| Crystal | Symmetry | Method | Result | experiment |
|---|---|---|---|---|
| SrCO3 | Ama2 | MACE-MPA-0 (machine-learned potential) | polycrystalline shear modulus in the Voigt-Reuss-Hill approximation 17.72 GPa; VRH Young's modulus 47.48 GPa; Poisson's ratio from the Hill-averaged bulk and shear moduli 0.339; longitudinal sound velocity v_l (polycrystalline) 4.677 km/s; isotropic aggregate V_S 2.306 km/s; θ_D^el 314.6 K | SrCO3 (Pnma): longitudinal speed of sound 5.3 km/s (isotropic average from Brillouin elastic constants), transverse speed of sound 2.8 km/s (isotropic average from Brillouin elastic constants); SrCO3 (strontianite (aragonite type), Pnma): shear modulus 32 GPa (single crystal, 298 K, from single-crystal stiffnesses, Brillouin spectroscopy) |
| Sb4S2SeTe3 | Cm | PET-OMAD-S+D3(BJ) (machine-learned potential) | polycrystalline shear modulus in the Voigt-Reuss-Hill approximation 21.19 GPa; VRH Young's modulus 55.52 GPa; Poisson's ratio from the Hill-averaged bulk and shear moduli 0.310 | - |
| NiSbO4 | I41md | CHGNet 0.3.0 (machine-learned potential) | polycrystalline shear modulus in the Voigt-Reuss-Hill approximation 31.93 GPa; VRH Young's modulus 87.66 GPa; elastic stiffness constant C11 191.4 GPa; elastic stiffness constant C12 38.36 GPa; elastic stiffness constant C13 100.0 GPa; elastic stiffness constant C33 192.3 GPa | - |
| IrCu2Al4 | Cmmm | PET-OMAD-S (machine-learned potential) | polycrystalline shear modulus in the Voigt-Reuss-Hill approximation 78.64 GPa; VRH Young's modulus 197.4 GPa; Poisson's ratio from the Hill-averaged bulk and shear moduli 0.255 | - |
| YCoSi | P4/nmm | PET-OMat-S (machine-learned potential) | polycrystalline shear modulus in the Voigt-Reuss-Hill approximation 55.87 GPa; VRH Young's modulus 138.8 GPa; elastic stiffness constant C11 182.8 GPa; elastic stiffness constant C12 49.68 GPa; elastic stiffness constant C13 67.21 GPa; elastic stiffness constant C33 100.1 GPa | - |
| TiRhAs | F-43m | DFT-LDA | polycrystalline shear modulus in the Voigt-Reuss-Hill approximation 61.79 GPa; VRH Young's modulus 166.7 GPa; elastic stiffness constant C11 241.3 GPa; elastic stiffness constant C12 154.6 GPa; elastic stiffness constant C44 78.36 GPa; Poisson's ratio from the Hill-averaged bulk and shear moduli 0.349 | - |
| Mg6ZnO7 | I4/mmm | MACE-MPA-0 (machine-learned potential) | polycrystalline shear modulus in the Voigt-Reuss-Hill approximation 104.2 GPa; VRH Young's modulus 254.3 GPa; elastic stiffness constant C11 305.6 GPa; elastic stiffness constant C12 51.98 GPa; elastic stiffness constant C13 98.78 GPa; elastic stiffness constant C33 254.2 GPa | - |
| La3ScO6 | R3 | MACE-MPA-0 (machine-learned potential) | polycrystalline shear modulus in the Voigt-Reuss-Hill approximation 45.75 GPa; VRH Young's modulus 120.9 GPa; max. Γ phonon freq. (computed cell) 548.4 cm-1; formation energy referenced to the R-3c phases of La2O3 and Sc2O3 26.21 meV atom⁻¹; Poisson's ratio from the Hill-averaged bulk and shear moduli 0.321; longitudinal sound velocity v_l (polycrystalline) 5.478 km/s | - |
| Ag2In2SeTe3 | C2 | DFT (PBEsol) | polycrystalline shear modulus in the Voigt-Reuss-Hill approximation 14.30 GPa; VRH Young's modulus 38.91 GPa; Poisson's ratio from the Hill-averaged bulk and shear moduli 0.360 | - |
| Zn12Sb5As3O24 | P1 | SevenNet-0+D3(BJ) (machine-learned potential) | polycrystalline shear modulus in the Voigt-Reuss-Hill approximation 14.56 GPa; VRH Young's modulus 35.67 GPa; max. Γ phonon freq. (computed cell) 717.2 cm-1; formation energy referenced to the P21/c phases of Zn3As2O6 and Zn3Sb2O6 3.510 meV atom⁻¹; Poisson's ratio from the Hill-averaged bulk and shear moduli 0.225; longitudinal sound velocity v_l (polycrystalline) 2.910 km/s | - |
| AlB2-type WB2 | - | MACE-MPA-0 (machine-learned potential) | polycrystalline shear modulus in the Voigt-Reuss-Hill approximation 140.0 GPa; VRH Young's modulus 355.9 GPa; elastic stiffness constant C11 544.2 GPa; elastic stiffness constant C12 133.9 GPa; elastic stiffness constant C13 143.0 GPa; elastic stiffness constant C33 419.3 GPa | - |
| HfV4W4 | Imm2 | PET-MAD-S 1.6 (machine-learned potential) | polycrystalline shear modulus in the Voigt-Reuss-Hill approximation 68.93 GPa; VRH Young's modulus 184.1 GPa; max. Γ phonon freq. (computed cell) 292.1 cm-1; formation energy referenced to the I4/mmm phases of Hf5W4 and V5W4 19.71 meV atom⁻¹; Poisson's ratio from the Hill-averaged bulk and shear moduli 0.335; longitudinal sound velocity v_l (polycrystalline) 4.563 km/s | - |